First-principles data

- Ag3TiF7 [R3m, No. 160]: evGW@r2SCAN theoretical energy gap 4.7 eV
- CdCN2 [R-3m, No. 166], +1% biaxial strain in the (0001) plane: r²SCAN atomic volume 13 Å^3/atom [measured: unstrained CdCN2 (R-3m): volume 13.10 Å³/atom (diffraction)]
- WPd2 [I4/mmm, No. 139]: PBEsol ab-plane ρ × λ 34.54 10⁻¹⁶ Ω m², ρ0 × λ (∥ c) 30.59 10⁻¹⁶ Ω m²
- Mg2Cu3As [R-3m]: HISS theoretical energy gap 0.0 eV
- Ba3La4O9 [R-3, No. 148]: r2SCAN+rVV10 formation energy from the elements -3.3 eV/atom
- AuCuGa2Se4 [I-4, No. 82]: r²SCAN atomic volume 23 Å^3/atom
- Ca4Pt [P2/m, No. 10]: PBEsol bulk modulus 20 GPa
- ordered In0.25Al0.75P0.75As0.25 [Pmm2, No. 25]: LDA formation energy from the elements -0.5 eV/atom
- AcCuF6 [C2/m, No. 12], at 5 GPa: HSE06 atomic volume 12 Å^3/atom
- NbIr3 [Pm-3m, No. 221], +3% uniaxial strain along [110]: r²SCAN (remark: without LO-TO splitting) top zone-centre optical mode 175 cm⁻¹
- HfFe5 [F-43m, No. 216]: r²SCAN density of states within about 0.2 eV of the Fermi energy 0.366 states/eV per atom, electron spin polarization in an energy window around EF -26.84 %, largest single-site spin moment (m_max) 3.037 μB
- antifluorite Ca2Si: M05 theoretical Eg (direct) 1.742 eV [measured: Ca2Si (Pnma): band gap 0.9 eV (298 K, from conductivity slope or optical absorption edge, not stated which)]
- PbVAsO6 [P312]: RPA@r2SCAN formation energy from the elements -1.8 eV/atom
- ordered Rb0.5Li0.5Cl [P4/nmm, No. 129], +2.4% uniaxial strain along [001]: PET-OMat-S (machine-learned potential) total energy per atom referenced to zero strain 1.503 meV per atom, axial stress under uniaxial loading (tensile positive) 0.700 GPa
- MgCdHg2Te4 [P-42m]: PBEsol atomic volume 34 Å^3/atom
- Ba4Tl3InAs4 [Cm, No. 8]: rev-vdW-DF2 theoretical Eg (direct) 1.050 eV